| Crystal | Space group | Case | lab value | Method | Remark | Result |
|---|---|---|---|---|---|---|
| PdAg2 | P-3m1 | - | - | LDA | - | lowest ω_opt(Γ) (< 0 if imaginary) 70.89 cm⁻¹ |
| Co6Ga2V3Zn | No. 71 | - | - | PBEsol+DMFT | - | maximum PM-phase persistent d-shell moment 0.531 Bohr magnetons; largest instantaneous d-shell magnetic moment 1.838 Bohr magnetons; quasi-particle mass in units of the bare band mass 1.896 |
| GaAl3P3As | Pm | - | - | r²SCAN | - | enthalpy of formation -0.65 eV/atom |
| AuIn2SbTe2 | No. 119 | - | - | CAM-B3LYP | - | volume per atom 34.0 Å³ per atom |
| IrNbP | No. 189 | - | - | HSE06 | - | near-Fermi-level density of states (DOS, window half-width ≈ 0.2 eV) 0.414 states/eV per atom |
| BrClHNa | No. 8 | (100) plane strained biaxially by +1.5%, remaining dimensions unchanged | - | r²SCAN | doubtful: two programs disagree under PBEsol; without LO-TO splitting | highest Γ-point phonon frequency 1476 cm⁻¹ |
| O3SiSr | No. 221 | - | O3SiSr (C2/c): volume 14.92 Å³/atom (293 K, diffraction) | GGA-PBEsol | - | volume per atom 9.7 Å³ per atom |
| half-Heusler RuSbV | - | - | - | GGA-PBEsol | - | Poisson's ratio (Voigt–Reuss–Hill average) 0.371; longitudinal sound speed in the polycrystalline material 5.378 km s⁻¹; shear sound speed (polycrystalline) 2.432 km s⁻¹; elastic-constant Debye temperature TD 313.0 K |
| Mg2BeHgZn2Te6 | C2 | +6.75% shear strain between [100] and [010] | - | GGA-PBEsol | without LO-TO splitting | highest Γ-point phonon frequency 447 cm⁻¹ |
| AsGa2In2P3 | No. 160 | - | - | HSE06 | - | volume per atom 23.9 Å³ per atom |
| LaIr2Zn2 | I4/mmm | - | - | r2SCAN+SOC | - | enthalpy of formation -0.43 eV/atom |
| BaCuMg | No. 129 | - | - | r2SCAN+rVV10+SOC | - | enthalpy of formation 0.01 eV/atom |
| Cu6HgIr2Mg3 | No. 160 | - | - | r²SCAN | - | near-Fermi-level density of states (DOS, window half-width ≈ 0.4 eV) 0.401 states/eV per atom; highest Γ-point phonon frequency of the simulation cell 318.2 cm⁻¹; E_mix (ref. Mg2IrCu3 and Hg2IrCu3, both R-3m) -20.20 meV per atom |
| CaO4W | No. 13 | - | CaO4W (scheelite, I41/a): refractive index 1.918 (at 589 nm) | HSE06+BSE | - | binding energy of the lowest Q = 0 exciton 1.381 eV; first bright exciton energy EX 4.280 eV; refractive index at λ = 589 nm from the Bethe–Salpeter equation 2.120 |
| IrLiSnTi | No. 216 | - | - | LDA | - | lowest ω_opt(Γ) (< 0 if imaginary) 180.8 cm⁻¹ |
| AlAs2Ga3Sb2 | No. 156 | (11-20) plane strained biaxially by -3%, remaining dimensions unchanged | - | HSE06 | - | theoretical minimum direct band gap 0.222 eV |
| CaCu4Y | No. 216 | - | - | r²SCAN | - | lowest ω_opt(Γ) (< 0 if imaginary) 91.50 cm⁻¹ |
| NbRb2S6Ta | No. 44 | - | - | GGA-PBEsol | - | harmonic average of the effective mass of holes over crystal directions 0.932 m_0; shear modulus (VRH average) 10.97 GPa; Young's modulus (Voigt–Reuss–Hill average) 29.24 GPa; Poisson's ratio (Voigt–Reuss–Hill average) 0.332; longitudinal sound speed in the polycrystalline material 3.276 km s⁻¹; shear sound speed (polycrystalline) 1.642 km s⁻¹ |
| MgOSc2 | No. 160 | - | - | MACE-MPA-0 (machine-learned potential) | - | volume per atom 17.3 Å³ per atom |
| HfAg | Pmma | - | - | HSE06 | - | near-Fermi-level density of states (DOS, window half-width ≈ 0.2 eV) 0.781 states/eV per atom; average vF 4.178 10⁵ m/s |
| Sc4Ga3Si5 | Cm | - | - | r²SCAN | - | crystal density 4.226 g/cm^3; mean distance to the closest neighbouring atom 2.620 Å; cell length a 7.781 Å; unit-cell parameter b 7.574 Å; c-axis lattice parameter 7.308 Å; conventional unit cell angle β 105.0 deg |
| Al2Ga2N3P | No. 156 | - | - | HSE06 | - | near-Fermi-level density of states (DOS, window half-width ≈ 0.2 eV) 0.039 states/eV per atom |
| GeSe2 | No. 122 | (110) plane strained biaxially by +3%, remaining dimensions unchanged | - | r²SCAN | without LO-TO splitting | highest Γ-point phonon frequency 286 cm⁻¹ |
| Cd3MgSTe3 | No. 38 | - | - | HSE06 | - | volume per atom 32.3 Å³ per atom |